First-principles data

r²SCAN run on Ni9Zn2B8 (C2/m) finished: average volume per atom = 8.6 Å³/atom
r²SCAN run on RbNbB2O6 (P-1) finished: average volume per atom = 14.0 Å³/atom [expt.: RbNbB2O6 (Pc): volume 13.71 Å³/atom (diffraction)]
HSE06+D3 run on ordered BTe0.25Se0.75 (Pm) finished: average volume per atom = 16.7 Å³/atom
PBE run on BiCaCsF6 (P2_1/m) finished: average volume per atom = 17.8 Å³/atom
r²SCAN run on Pt2BaAs2 (P4/mmm) finished: average volume per atom = 22.0 Å³/atom
r²SCAN run on ZnBaF4 (I4_1/a) finished: average volume per atom = 16.6 Å³/atom [expt.: ZnBaF4 (Cmc21): volume 14.93 Å³/atom (290 K, diffraction)]
r²SCAN run on CaBaSiS4 (Pnma) finished: average volume per atom = 27.0 Å³/atom
r²SCAN run on MgF2 (Pa-3) finished: average volume per atom = 10.0 Å³/atom [expt.: MgF2 (P42/mnm): volume 10.88 Å³/atom (diffraction)]
r²SCAN run on Sn3Pt2IrDy3 (P-62m) finished: average volume per atom = 21.3 Å³/atom
r²SCAN+U run on 1T-MnO2 (P-3m1) finished: average volume per atom = 11.1 Å³/atom [expt.: MnO2 (P42/mnm): volume 9.25 Å³/atom (diffraction)]
r²SCAN run on Ac2Sn2O7 (Fd-3m) finished: average volume per atom = 14.8 Å³/atom
r²SCAN run on Ti3Ge3Sb2S (Cmme) finished: average volume per atom = 17.9 Å³/atom
r²SCAN run on Rh3AlTe6 (R-3) finished: average volume per atom = 23.4 Å³/atom
r²SCAN run on Cu11K2S7 (C2) finished: average volume per atom = 17.2 Å³/atom
r²SCAN run on Th2CN4 (P-3m1) finished: average volume per atom = 16.4 Å³/atom
r²SCAN+rVV10 run on α-SrCN2 (Pnma) finished: average volume per atom = 16.4 Å³/atom [expt.: SrCN2 (R-3m): volume 17.12 Å³/atom (293 K, diffraction)]
r²SCAN run on Ru2TbP2 (I4/mmm) finished: average volume per atom = 15.6 Å³/atom
PBE run on NiSi2 (Fm-3m) finished: average volume per atom = 13.5 Å³/atom [expt.: volume 13.17 Å³/atom (diffraction)]
r²SCAN run on K3PO4 (Pnma) finished: average volume per atom = 16.8 Å³/atom
r²SCAN+rVV10 run on ThGeI6 (P-31c) finished: average volume per atom = 42.4 Å³/atom
r²SCAN+rVV10 run on pyrochroite MnO2H2 (P-3m1) finished: average volume per atom = 8.7 Å³/atom [expt.: volume 8.20 Å³/atom (300 K, diffraction)]
r²SCAN run on PtMg2 (I4/mcm) finished: average volume per atom = 18.6 Å³/atom
r²SCAN+rVV10 run on Cr2BiLiO8 (C2) finished: average volume per atom = 13.2 Å³/atom
r²SCAN run on AgBa2Ge (Amm2) finished: average volume per atom = 34.9 Å³/atom